Simulation summary

| compound | symmetry | case | functional | V/N [Å3/atom] | measured |
|---|---|---|---|---|---|
| Ru2Pt | #71 | - | PBE | 14.4 | - |
| Mn3Co4 | R-3m | -3% biaxial strain in the (0001) plane | LDA | 9.3 | - |
| TaNbO5 | #25 | -2% axial strain in the [001] direction | PET-OMAD-S (machine-learned potential) | 13.6 | - |
| inverse perovskite La3InN | - | under 1 GPa | PET-MAD-S 1.6 (machine-learned potential) | 26.2 | La3InN (Pm-3m) at ambient pressure: volume = 26.96 Å³/atom (diffraction) |